Q: What does PBEsol give for FeO (space group P42/mmc) (remark: not the ground state; without LO-TO splitting)?
A: The highest Γ-point phonon frequency is 653 cm⁻¹.
In experiments on FeO (rock salt, Fm-3m), the highest zone-centre phonon is 320 cm⁻¹ (inelastic neutron scattering).

Q: What does r²SCAN give for Zn2Cd4SeTe5 (space group P3m1) (-3% biaxial strain in the (0001) plane) (remark: without LO-TO splitting)?
A: The highest Γ-point phonon frequency is 221 cm⁻¹.

Task: estimate the r2SCAN+D3(BJ) result for Li2H6PtO6 (space group P-3) (-2.25% biaxial strain in the (0001) plane, other dimensions held) (remark: without LO-TO splitting).
Answer: highest Γ-point phonon frequency 3554 cm⁻¹

Q: What does HSE06 give for ZrNi2Si2 (space group I4/mmm) ((110) in-plane biaxial strain of -1.5%) (remark: without LO-TO splitting)?
A: The highest Γ-point phonon frequency is 504 cm⁻¹.

Task: estimate the MACE-MPA-0 (machine-learned potential) result for CdZn3S3Te (space group P3m1) (P = 1 GPa) (remark: without LO-TO splitting).
Answer: highest Γ-point phonon frequency 306 cm⁻¹

Task: estimate the PBEsol result for La2Rh2Ag (space group P2/m) (remark: doubtful: it relaxed to a cell whose proportions differ from the given one's by over 8%; without LO-TO splitting).
Answer: highest Γ-point phonon frequency 170 cm⁻¹

Task: estimate the PBEsol result for B2NP (space group P-4m2) (P = 2 GPa) (remark: without LO-TO splitting).
Answer: highest Γ-point phonon frequency 982 cm⁻¹

Task: estimate the r²SCAN result for NaScCdH6 (space group P-6) (remark: without LO-TO splitting).
Answer: highest Γ-point phonon frequency 1380 cm⁻¹

Q: What does PBEsol give for CaLa2VO6 (space group R-3) (remark: without LO-TO splitting)?
A: The highest Γ-point phonon frequency is 680 cm⁻¹.

Q: What does MACE-MPA-0 (machine-learned potential) give for NaHgSbS4 (space group I-4) (remark: without LO-TO splitting)?
A: The highest Γ-point phonon frequency is 364 cm⁻¹.

Q: What does HISS give for BaZnGa (space group P-6m2) (remark: without LO-TO splitting)?
A: The highest Γ-point phonon frequency is 163 cm⁻¹.

Q: What does PBEsol give for W4Cu (space group I4/m) (remark: without LO-TO splitting)?
A: The highest Γ-point phonon frequency is 204 cm⁻¹.

Q: What does PBEsol give for Pd2HfGe2 (space group I4/mmm) (remark: without LO-TO splitting)?
A: The highest Γ-point phonon frequency is 328 cm⁻¹.

Q: What does PBEsol give for PbF4 (space group I41/amd) (remark: without LO-TO splitting)?
A: The highest Γ-point phonon frequency is 494 cm⁻¹.

Q: What does r²SCAN give for Ti2WNi (space group Fm-3m) (+1% uniaxial deformation along [001]) (remark: without LO-TO splitting)?
A: The highest Γ-point phonon frequency is 282 cm⁻¹.

Q: What does PBEsol give for Zr4CN3 (space group Cmmm) (remark: without LO-TO splitting)?
A: The highest Γ-point phonon frequency is 611 cm⁻¹.

Q: What does HSE06 give for PbLaAgSeTe2 (space group Cmcm) (remark: without LO-TO splitting)?
A: The highest Γ-point phonon frequency is 149 cm⁻¹.

Q: What does r2SCAN+D3(BJ)-ATM give for In2O3 (space group R-3) (remark: without LO-TO splitting)?
A: The highest Γ-point phonon frequency is 617 cm⁻¹.
When In2O3 (cubic bixbyite, Ia-3) is measured, the highest zone-centre phonon is 628 cm⁻¹ (powder, 300 K, Raman scattering).

Q: What does r²SCAN give for Al3NO3 (space group R-3m) (remark: without LO-TO splitting)?
A: The highest Γ-point phonon frequency is 882 cm⁻¹.

Q: What does PBEsol give for Sr3BiO (space group Pm-3m) (remark: without LO-TO splitting)?
A: The highest Γ-point phonon frequency is 251 cm⁻¹.

Q: What does HSE06 give for Ta4Pd (space group I4/mmm) (remark: without LO-TO splitting)?
A: The highest Γ-point phonon frequency is 188 cm⁻¹.

Q: What does r²SCAN give for Sr2ZnO2Br2 (space group C2/m) (-0.5% biaxial strain in the (100) plane) (remark: without LO-TO splitting)?
A: The highest Γ-point phonon frequency is 694 cm⁻¹.

Q: What does PET-OMat-S (machine-learned potential) give for Cd3Hg3Se5Te (space group P3m1) ((10-10) biaxial strain, ε∥ = -1.5%, ε⊥ = 0) (remark: without LO-TO splitting)?
A: The highest Γ-point phonon frequency is 182 cm⁻¹.

Q: What does HSE06 give for ZrNi6Si4 (space group P-6m2) (remark: without LO-TO splitting)?
A: The highest Γ-point phonon frequency is 423 cm⁻¹.

Task: estimate the r²SCAN result for CsYS2 (space group P63/mmc) (remark: without LO-TO splitting).
Answer: highest Γ-point phonon frequency 309 cm⁻¹

Task: estimate the vdW-DF-cx result for InMgF3 (space group Pm-3m) (remark: without LO-TO splitting).
Answer: highest Γ-point phonon frequency 435 cm⁻¹

Task: estimate the vdW-DF2 result for InGa3P2As2 (space group P3m1) (P = 2 GPa) (remark: without LO-TO splitting).
Answer: highest Γ-point phonon frequency 336 cm⁻¹

Task: estimate the HSE06 result for Pd5Hf (space group Cmmm) (at the lattice parameters of Pd5Zn) (remark: without LO-TO splitting).
Answer: highest Γ-point phonon frequency 229 cm⁻¹

Task: estimate the optPBE-vdW result for ZrTa2C (space group Cmmm) (remark: without LO-TO splitting).
Answer: highest Γ-point phonon frequency 717 cm⁻¹

Q: What does PBEsol give for Co4P4SeS3 (space group R3) (-1.2% biaxial strain in the (10-10) plane) (remark: without LO-TO splitting)?
A: The highest Γ-point phonon frequency is 467 cm⁻¹.

Task: estimate the HSE06 result for Sc3Sn (space group P63/mmc) (on the lattice of Ti3Sn) (remark: without LO-TO splitting).
Answer: highest Γ-point phonon frequency 343 cm⁻¹

Task: estimate the PBEsol result for SrCu2Sn2 (space group C2/m) (+2% uniaxial deformation along [001]) (remark: without LO-TO splitting).
Answer: highest Γ-point phonon frequency 200 cm⁻¹